Calculated properties

With optB86b-vdW, we obtain for IrAsTe [Pmn2_1, #31] a volume of 21 Å³ per atom.
Calculations on Sn3H12GaN [R3m] with r2SCAN+D3(BJ) yield a hole mass (harmonic mean over directions) of 1.387 m_e.
With rSCAN, we obtain for HfNbTi2C4 [P2/m, #10] a density of states within about 0.2 eV of the Fermi level of 0.225 states/eV per atom.
Calculations on LaAsO3 [R3m, #160] with DFT (PBEsol) (remark: doubtful) yield a hole mass (harmonic mean over directions) of 3.511 m_e.
Calculations on NaBC [P6_3/mmc, #194] with r2SCAN meta-GGA yield an energy of formation of -0.2 eV per atom.
Calculations on Ca2ZnTe2S [Immm, #71] with DFT-LDA yield a hole mass (harmonic mean over directions) of 0.466 m_e.
Calculations on TiVW6 [P4/mmm, #123] with DFT (PBEsol) yield an elastic constant C44 of 98.84 GPa, a Poisson's ratio (Hill average) of 0.325, a longitudinal speed of sound in a polycrystal of 5.117 km/s, a transverse speed of sound in a polycrystal of 2.608 km/s and an elastic Debye temperature of 350.9 K.
With PBEsol+D3(BJ), we obtain for Mg2Pb2SSe3 [P3m1] (on the lattice of Mg2Cd2SSe3) a calculated smallest direct gap of 1.615 eV.
Calculations on Y2TeS [P6_3/mmc, #194] with r2SCAN meta-GGA yield a volume of 25 Å³ per atom.
With HSE06 hybrid DFT, we obtain for RhCu3Al4 [P4/mmm, #123] a density of states within about 0.2 eV of the Fermi level of 0.257 states/eV per atom.
With evGW@r2SCAN, we obtain for KTaAs2 [I-42d, #122] ((001)-plane biaxial strain: -0.8%) a calculated band gap of 1.1 eV.
With PET-OMat-S (machine-learned potential), we obtain for NbNiGe [P4/nmm, #129] a shear modulus (Hill average) of 84.09 GPa, a Young's modulus (Hill average) of 218.8 GPa, an elastic constant C11 of 261.7 GPa, an elastic constant C12 of 144.5 GPa, an elastic constant C13 of 134.7 GPa and an elastic constant C33 of 298.9 GPa.
With DFT (PBEsol), we obtain for ZnY2GeO6 [R-3, #148] an energy of formation of -2.6 eV per atom.
Calculations on Ba2Zn2AsSbF2 [P4mm, #99] (ε_[100] = -0.5%, uniaxial) with HSE06 hybrid DFT yield a calculated smallest direct gap of 0.556 eV, an energy relative to the unstrained cell of 0.154 meV/atom and a uniaxial stress, positive in tension of -0.432 GPa.
Calculations on AuLi3 [Pm-3m, #221] with DFT (PBEsol) yield a lowest optical phonon at the zone centre (negative if imaginary) of 195.7 cm⁻¹.
With r2SCAN meta-GGA, we obtain for β-Zn2P2O7 [C2/m, #12] a density of 4.277 g/cm³, a mean distance to the nearest neighbour of 1.617 Å, a lattice constant a of 6.564 Å, a lattice constant b of 8.264 Å, a lattice constant c of 4.513 Å and a β of the conventional cell of 104.9 °. In experiments on Zn2P2O7 (α, C2/c), the density is 4.13 g/cm³ (single crystal, X-ray density, X-ray diffraction).
Calculations on Mo3Rh2Cu3 [Amm2, #38] with DFT (PBEsol) yield a volume of 14 Å³ per atom.
With HSE06 hybrid DFT, we obtain for La3FeBi [R3m, #160] (biaxially strained by +2% in the (0001) plane, cell otherwise fixed) (remark: without LO-TO splitting) a top optical phonon of 140 cm⁻¹.
With SevenNet-0 (machine-learned potential), we obtain for Au2HgSiS3Se [Cm] (remark: doubtful: it relaxed to a cell whose proportions differ from the given one's by over 8%) a volume of 25 Å³ per atom.
With PET-OMat-S (machine-learned potential), we obtain for W2MoGeC4 [P3m1, #156] ((11-20)-plane biaxial strain: -0.5%) a lowest optical phonon at the zone centre (negative if imaginary) of 40.46 cm⁻¹.
With DFT (PBEsol), we obtain for WPdCo [Cmcm, #63] a density of states within about 0.2 eV of the Fermi level of 0.766 states/eV per atom, a shear modulus (Hill average) of 115.1 GPa, a Young's modulus (Hill average) of 304.2 GPa, a Poisson's ratio (Hill average) of 0.322, a longitudinal speed of sound in a polycrystal of 5.458 km/s and a transverse speed of sound in a polycrystal of 2.799 km/s.
Calculations on BiSb3Se6 [Cm, #8] with HSE06+D3(BJ) yield a mean electron mass of 0.14 electron masses.
With r2SCAN meta-GGA, we obtain for TaNb3Mo4 [Pmmm] (-0.8% uniaxial strain along [010]) a calculated band gap of 0.0 eV.
With AFQMC, we obtain for chalcopyrite AgAlS2 a cohesive energy of 4.079 eV/atom.
Calculations on Fr2RhF5 [P4/mmm] with r2SCAN meta-GGA yield a lattice constant a of 6.756 Å, a lattice constant c of 4.063 Å, a density of 5.767 g/cm³, a mean distance to the nearest neighbour of 2.282 Å and a mean distance from Fr to its 10 nearest neighbours of 3.205 Å.
With DFT (PBEsol), we obtain for InAlSn2 [P4/mmm, #123] a resistivity times mean free path, ρλ (in the basal plane) of 6.482 10⁻¹⁶ Ω m² and a resistivity times mean free path, ρλ (along c) of 9.452 10⁻¹⁶ Ω m².
Calculations on Ti3S2Te4 [P3m1, #156] (under 2 GPa) with r2SCAN meta-GGA (remark: doubtful: the average over energy may be far from the value at the Fermi level itself, and can even change the other way) yield a density of states within about 0.2 eV of the Fermi level of 0.391 states/eV per atom.
Calculations on BaSiN2 [I-42d, #122] ((110)-plane biaxial strain: +0.8%) with BLYP yield a volume of 16 Å³ per atom. In experiments on unstrained BaSiN2 (Cmce), the volume is 15.09 Å³/atom (150 K, diffraction).
With optB88-vdW, we obtain for HfS2 [Pnma, #62] a volume of 18 Å³ per atom.
With PET-MAD-S 1.6 (machine-learned potential), we obtain for Li2AgSn [F-43m, #216] a volume of 17 Å³ per atom. Experimentally, Li2AgSn (F-43m) has a volume of 17.58 Å³/atom (diffraction).
With PET-OMat-S (machine-learned potential), we obtain for antifluorite Na2S [Fm-3m, #225] a volume of 24 Å³ per atom. In the lab, Na2S (Fm-3m) shows a volume of 23.39 Å³/atom (diffraction).
Calculations on Rb2CdF2Cl2 [I4/mmm, #139] with WC yield an energy of formation of -2.3 eV per atom.